When Ni [Fm-3m] is calculated with DFT-PBE, the elastic constant C12 is 160.1 GPa, the elastic constant C44 is 131.1 GPa, the largest spin moment on one atom is 0.721 μB, the Poisson's ratio (Hill average) is 0.294, the longitudinal speed of sound in a polycrystal is 6.051 km/s and the transverse speed of sound in a polycrystal is 3.271 km/s. Experimentally, it has a C12 of 153 GPa (fcc, 300 K), a C44 of 118.5 GPa (single crystal, magnetically saturated), an ordered moment of 0.6 μB (fcc, for Ni, 0 K, neutron diffraction), a Poisson's ratio of 0.31 (293 K), a longitudinal speed of sound of 5.63 km/s (polycrystal, 293 K) and a transverse speed of sound of 3.13 km/s (polycrystal).